Computed values

crystal  space group  case  method  remark  result  observed
KAgSiF6  F-43m  -  PBE+D3(BJ)  -  atomic volume 16.0 Å3/atom  -
alpha-lithium nitride  -  uniaxial strain ∥ [0001]: +1%  DFT-PBEsol  -  atomic volume 11.0 Å3/atom  unstrained Li3N (P6/mmm): volume 11.36 Å³/atom (diffraction)
rhombohedral ordered Sn0.4Si0.6C  R3m, rhombohedral  -  DFT (r2SCAN)  -  near-Fermi-level density of states (DOS, window half-width ≈ 0.2 eV) 0.135 states/eV per atom  -
SiO2  P6222  +3% uniaxial strain along [0001]  DFT (r2SCAN)  -  computed energy gap 6.19 eV  unstrained SiO2 (quartz, P3121): band gap 9.0 eV (approximate)
cubic iron platinum (FePt)  Pm-3m, cubic  -  AM05  not the ground state  total magnetic moment per atom 1.72 μB/atom  FePt (P4/mmm): saturation moment per atom 1.7 μB (magnetization)
orthorhombic InAl3P3As  Pmm2, orthorhombic  -  hybrid DFT (HSE06)  -  computed energy gap 2.11 eV  -
tetragonal Cr2Tl  I4/mmm, tetragonal  +1.5% axial strain along [001] at fixed cross-section  DFT (LDA)  -  softest optical mode frequency at q = 0 (negative if unstable) 115.0 1/cm  -
iron(II) bromide (FeBr2)  -  2D slab  DFT-PBEsol  -  E_vac − E_F 5.06 eV  -
tetragonal barium tritelluride (BaTe3)  P-421m, tetragonal  -  vdW-DF2  -  incompressibility 27 GPa  -
Zn3SeTe2  I-4m2  +2.4% uniaxial strain along [001]  mBJ  -  effective mass of electrons 0.18 m0  -
tetragonal NaLi2F3  I4/mmm, tetragonal  -  DFT-PBE  -  a 3.096 Å; unit-cell parameter c 12.76 Å; crystal density 2.550 g/cc; avg. NN distance r_NN 2.011 Å  -
D019 Ti3Sn  P63/mmc, hexagonal  -  DFT-PBE  -  atomic volume 18.2 Å3/atom  -
corundum-type gallium(III) oxide  -  uniaxial strain ∥ [0001]: -2%  DFT (LDA)  -  directionally averaged hole effective mass (harmonic mean) 1.439 m0  -
trigonal InAlNAs  P3m1, trigonal  same cell size and shape as InGaNAs  DFT (r2SCAN)  -  near-Fermi-level density of states (DOS, window half-width ≈ 0.2 eV) 0.091 states/eV per atom  -
trigonal titanium orthosilicate (TiSiO4)  P-3m1, trigonal  -  rigid-ion Morse (force field)  -  stiffness matrix element C44 28.34 GPa; Hill-averaged Poisson ratio 0.351; speed of sound (longitudinal, polycrystalline) 8.926 km s⁻¹; shear sound speed (polycrystalline) 4.271 km s⁻¹; Debye characteristic temperature from elastic data 526.9 K  -
orthorhombic silver aluminum telluride (AgAlTe2)  Amm2, orthorhombic  -  PBE+D3(BJ)  -  crystal density 6.208 g/cc; avg. NN distance r_NN 2.771 Å; a 3.915 Å; lattice parameter b 3.891 Å; unit-cell parameter c 13.70 Å; average nearest-neighbor distance at the 5-coordinate Ag site 2.848 Å  -
InCu7O4  C2/m  +2.25% biaxial strain in the (001) plane  PBE0  -  computed energy gap 2.02 eV  -
orthorhombic TiNbRh4Al2  Pmm2, orthorhombic  -  r²SCAN+rVV10  doubtful: it includes the strain energy of another functional's geometry  formation energy from the elements -0.67 eV per atom  -
monoclinic BaSrHf2O6  Pm, monoclinic  same cell size and shape as BaSrTi2O6  DFT-PBE  -  computed minimum direct band gap 3.943 eV  -
Mo6Co7 mu phase  -  +1.6% (0001) biaxial strain, out-of-plane dimension fixed  DFT-PBEsol  -  avg. NN distance r_NN 2.468 Å; minimum first-shell coordination distance d_min of Mo 2.496 Å; longest Mo bond length in the first coordination shell 3.027 Å  -
Fe5W3  Im-3m  -  DFT-PBE  doubtful  crystal density 13.14 g/cc  -
tetragonal Li2MnCoP2  P-4m2, tetragonal  -  r²SCAN+rVV10  -  incompressibility 86 GPa  -
triclinic CHfSiO6  P1, triclinic  under biaxial strain of +1% in the (100) plane  DFT-PBEsol  doubtful  effective mass of electrons 1.86 m0  -
orthorhombic RhCu3  Cmmm, orthorhombic  -  PET-OMAD-S (machine-learned potential)  without LO-TO splitting  ω_max(Γ) 274 1/cm  -